Computed values

formula	symmetry	method	remark	result	measured
ZrLi₂Cs₂Se₄	C222, #21	r²SCAN+rVV10	-	calculated band gap Eg 2.81 eV	-
Ti3Te2S2Cl4	P2/m	HSEsol	-	ΔHf -1.40 eV per atom	-
In₃SbSe₃	R3m, #160	optB86b-vdW	-	cell volume per atom 28.7 Å³/atom	-
AuTlSe₃	C2/c, #15	vdW-DF3-opt2	-	calculated density 7.90 g cm⁻³; ΔE vs. competing phases 29 meV per atom	-
RhNi₂B	Cmcm, #63	r2SCAN	the magnetic order is undecided	largest atomic magnetic moment 0.21 μB; saturation magnetization 0.16 T; absolute value of the spin polarization at EF 40 %; magnetic energy difference ΔE = E_other − EFM (lowest-energy other order) 2 meV per magnetic atom	-
U₂GdO₆F	Aem2, #39	r2SCAN	the magnetic order is undecided	largest atomic magnetic moment 6.88 μB; saturation magnetization 0.85 T; magnetic energy difference ΔE = E_other − EFM (lowest-energy other order) 1 meV per magnetic atom	-
HfHgCs₂O₄	P4/mmm, #123	r2SCAN	-	cell volume per atom 18.9 Å³/atom	-
BaHgCrF4	P4/nmm	r²SCAN+U	-	total magnetic moment per atom 0.00 μB per atom	-
CoRb₂Cl₆	Fm3̄m, #225	r²SCAN+U	-	cell volume per atom 26.4 Å³/atom	-
HgAuSI	Pccm	r²SCAN+rVV10	-	calculated band gap Eg 1.71 eV	-
Cs3Sb7	R3m	HSEsol	-	calculated band gap Eg 1.16 eV	-
KF	Fm-3m	r²SCAN+U+rVV10	-	ΔHf -2.95 eV per atom	formation enthalpy -562.6 kJ/mol, or -2.915 eV/atom (298 K)
4H-barium manganese trioxide	-	r²SCAN+U+rVV10	-	largest atomic magnetic moment 2.55 μB; saturation magnetization 0.00 T; magnetic energy difference ΔE = E_other − EFM (lowest-energy other order) -60 meV per magnetic atom	BaMnO3 (P63cm): ordered moment 1.31 μB (for Mn, at 1.7 K, by neutron diffraction, on a powder)
AsPS4	Cc	r2SCAN	-	ΔHf -0.20 eV per atom	-
Ni₂YSi₃	I4/mmm, #139	r2SCAN	-	ΔHf -0.71 eV per atom	-
Cr₂ZnSe₂S₂	F4̄3m, #216	r2SCAN	-	largest atomic magnetic moment 2.77 μB; saturation magnetization 0.00 T; magnetic energy difference ΔE = E_other − EFM (lowest-energy other order) -14 meV per magnetic atom	-